Simulation summary

r²SCAN predicts that NbCuO3 (space group No. 12) (-3% isotropic strain within the (100) plane) (remark: doubtful) has an ε(0) of 20. HSE predicts that HfTa3Rh4 (space group Cm) (+0.8% biaxial strain in the (001) plane) has an electronic density of states near the Fermi level (within about 0.2 eV) of 0.518 states/eV per atom. GGA-PBEsol gives Li6OTe2 (space group No. 164) (remark: doubtful: two programs disagree under PBEsol) a min. optical phonon freq. at Γ (imag. as negative) of 91.52 1/cm. DFT-LDA predicts that AuTlBr4 (space group C2/m) (-1.5% biaxial strain in the (010) plane) has a strain energy Es of 1.573 meV per atom and an avg. in-plane stress (+ = tension) of -0.538 GPa. GGA-PBEsol predicts that SnNb2O6 (space group C2/c) (-4.5% biaxial strain in the (001) plane, other dimensions held) has a strain energy Es of 49.90 meV per atom and an avg. in-plane stress (+ = tension) of -15.32 GPa. DFT-LDA predicts that SnFBr (space group C2/m) (at 6 GPa) has a theoretical minimum vertical band gap of 1.657 eV. MS2 predicts that AuScSi (space group No. 216) has a V/N of 19 Å³/atom. When AuScSi (P-6m2) is measured, the volume is 17.42 Å³/atom (diffraction). MS-B86bl gives CrN (space group P-6m2) an electronic density of states near the Fermi level (within about 0.2 eV) of 0.697 states/eV per atom and a ⟨vF⟩ of 3.394 10⁵ m/s. r²SCAN+rVV10 predicts that PbCa2I6 (space group No. 12) has an average I-site bond length (3 nearest neighbors) of 3.165 angstrom. PET-MAD-S 1.6 (machine-learned potential) predicts that Ti2MoAlN2 (space group Imm2) (at 16 GPa) has a min. optical phonon freq. at Γ (imag. as negative) of 200.8 1/cm. r²SCAN+D3(BJ) predicts that Ga2In2STe3 (space group No. 156) (-3% isotropic strain within the (0001) plane) (remark: without LO-TO splitting) has a maximum zone-center phonon frequency (no LO-TO splitting) of 296 1/cm. TM gives NaRb2TlF6 (space group R-3) (-0.75% biaxial strain in the (0001) plane) a strain energy Es of 0.654 meV per atom and an avg. in-plane stress (+ = tension) of -0.509 GPa.